Simulation summary

compound	space group	case	method	remark	calculated energy band gap [eV]	measured
Ba4SbBr5 (110)	#12	14.2-Å-thick slab	HSE12	-	2.29	-
intermetallic Pt4Ni5	-	(100) film, roughly 8 Å in thickness, a {110} face of the cubic parent, outermost nickel substituted with iron	DFT (PBEsol)	-	0.00	-
lanthanum aluminum chromium oxide (La6AlCrO2)	#225	-	HSE06 hybrid DFT	-	0.00	-
beryllium zinc sulfide (BeZnS2)	#31	(110) surface, 9.7-Å-thick slab	HSE12s	-	3.01	-
α-cristobalite GeO2 (100)	-	12.5-Å-thick slab	sX-LDA	-	4.98	bulk GeO2 (rutile, P42/mnm): band gap = 4.6 eV (single crystal, spectroscopic ellipsometry)
intermetallic Rh3CuZn2	-	(010) film, film thickness ~13 Å, {110}-oriented with respect to the parent cubic axes	DFT (PBEsol)	-	0.00	-
hafnium tantalum titanium selenide (HfTaTi2Se8)	#8	sheet, 1-layer slab	HSE12s	-	0.00	-
vanadium tin oxide (VSnO4)	#109	(110) surface, 9.2-Å-thick slab	HSE06 hybrid DFT	doubtful	0.83	-
intermetallic TiW4	#87	-	mBEEF	-	0.00	-
intermetallic Au6Ag5Sn	#12	-	HSE06 hybrid DFT	-	0.00	-
Hg8BeMgS4Se6	#5	-	HSE06 hybrid DFT	-	0.60	-
MnTe2S6	#12	-	r²SCAN+rVV10	-	0.00	-
LiAlSe2	I-42d	(110) surface, 4.1 Å film	HSE06 hybrid DFT	-	4.07	bulk LiAlSe2 (Pna21): band gap = 3.6 eV (powder, optical band gap)
cesium silver fluoride (Cs3AgF4)	#71	(100) surface, 4.0-Å-thick slab	HISS	-	4.37	-
Zn2Cd3Se2Te3 (100)	#44	8.7-Å-thick slab	HISS	-	2.43	-
Nb3TiC2N2 (100)	#139	6.6-Å-thick slab	HSE06 hybrid DFT	-	0.00	-
Ba7Sb4O (001)	#12	9.7-Å-thick slab	HSE06 hybrid DFT	-	1.57	-
Zn2Ba4PNAs2	#6	-	r2SCAN meta-GGA	-	0.76	-
zirconium tin sulfide (ZrSnS4)	#31	sheet, 1-layer slab	HSE12s	-	1.21	-
intermetallic TiRh2Sn (100)	#139	6.1-Å-thick slab	HSE06 hybrid DFT	-	0.00	-
intermetallic Zr2Sn (001)	#62	18.2-Å-thick slab	DFT (PBEsol)	-	0.00	-
tin germanide (SnGe2)	#74	-	vdW-DF3-opt2	-	0.00	-
CuSO4	P21/m	sheet, 3 layers	HISS	not the ground state	4.47	-
zirconium palladium hydride (Zr2PdH2)	-	(100) film, ≈8 Å thick, H → Br substitution at the outermost H sites	HSE06 hybrid DFT	-	0.00	-